DFT results

PBEsol+D3 gives rhombohedral InSe (+3% uniaxial strain along [1-100], other dimensions held) (remark: doubtful: the gap is so narrow that the bands may be crossed or inverted) a theoretical direct gap Eg,dir of 0.107 eV. In the lab, unstrained InSe (rhombohedral, R3m) shows a smallest direct gap of 1.35 eV.
PBEsol+D3(BJ) gives monoclinic Ba₂SrMg₂Sb₄ (C2/m) (remark: doubtful: it includes the strain energy of another functional's geometry) an enthalpy of formation of -0.92 eV per atom.
AM05 gives rhombohedral RbTlS (R3m) a theoretical VBM–CBM gap of 1.54 eV.
HSE06 gives orthorhombic MgPtPdAu (Pmmm) an enthalpy of formation of -0.62 eV per atom.
PET-OMAD-S (machine-learned potential) gives hexagonal CuZnIn₂ (P6₃/mmc) a min. optical phonon freq. at Γ (imag. as negative) of -67.56 cm-1.
PET-OMAD-S (machine-learned potential) predicts that MgSiO3 (R3c) (remark: without LO-TO splitting) has a highest Γ-point phonon frequency of 830 cm-1. As measured, MgSiO3 (R-3) has a highest zone-centre phonon of 802 cm⁻¹ (powder, 293 K, Raman spectroscopy).
HISS predicts that wolframite-type ScNbO₄ (+2% uniaxial strain along [001], other dimensions held) has a theoretical VBM–CBM gap of 5.97 eV. When unstrained ScNbO4 (monoclinic wolframite-type, P2/c) is measured, the band gap is 4.8 eV (powder, UV-vis diffuse reflectance).
r2SCAN+SOC predicts that monoclinic Hf₃Zr₃As₃P₂N (Cm) has an enthalpy of formation of -1.39 eV per atom.